{"compound": "RbLiPbCl₆", "space_group": "P312", "method": "HSE06", "theoretical widest gap in the density of states around EF [eV]": 4.394, "theoretical ε(lowest unoccupied) − ε(highest occupied) [eV]": 2.965}
{"compound": "YMn₂Ge₂", "space_group": "I4/mmm", "system": "(100) surface, 7.8 Å film", "method": "HSE06", "theoretical Eg [eV]": 0.00}
{"compound": "Hf₃SnN₂", "space_group": "P6₃/mmc", "system": "neutral tin vacancy, 36-atom cell", "method": "r2SCAN", "average nearest-neighbor outward relaxation at the defect site [Å]": -0.006, "maximum atomic displacement in the host lattice [Å]": 0.041}
{"compound": "rock-salt SnSe", "system": "boron-for-tin substitution, 1 in 16", "method": "HSE06", "theoretical widest gap in the density of states around EF [eV]": 0.410, "theoretical ε(lowest unoccupied) − ε(highest occupied) [eV]": 0.000, "expt.": "undoped SnSe (orthorhombic (GeS-type, Pnma)): band gap 0.99 eV (single crystal, 20 K, x-polarised optical absorption)"}